Computed values

LiInTe2 (11-20) [P3m1], 6.8 Å thin film | GGA-PBEsol | calculated minimum direct energy gap: 1.306 eV; vs measured: bulk LiInTe2 (chalcopyrite, I-42d): band gap = 1.46 eV
alpha-CdSO4 (100) [Pmn21], 13.0 Å thin film | HSE06@PBE | calculated minimum direct energy gap: 5.262 eV
As2S3 [P-1] | r²SCAN+D3(BJ) | calculated minimum direct energy gap: 2.041 eV; vs measured: As2S3 (phase not stated): smallest direct gap = 2.9 eV (single crystal, 10 K, strong direct-transition edge, optical absorption)
chalcopyrite BeSiAs2 | HSE06@PBE | calculated minimum direct energy gap: 1.660 eV
Y2O2Te (100) [I4/mmm], 3.9 Å thin film | HSE | calculated minimum direct energy gap: 2.032 eV
BiSb3Te6 [Pm], two-dimensional (2D) nanosheet, 1L | HSE | calculated minimum direct energy gap: 1.253 eV; vs measured: bulk BiSb3Te6 (alloy, R-3m): band gap = 0.17 eV (FTIR absorption edge)
ordered Ta0.5Nb0.5N [Imm2] | GGA-PBE | calculated minimum direct energy gap: 0.671 eV
ordered Cd0.5Zn0.5Cl2 [C2/m] | r²SCAN+D3(BJ) | calculated minimum direct energy gap: 4.486 eV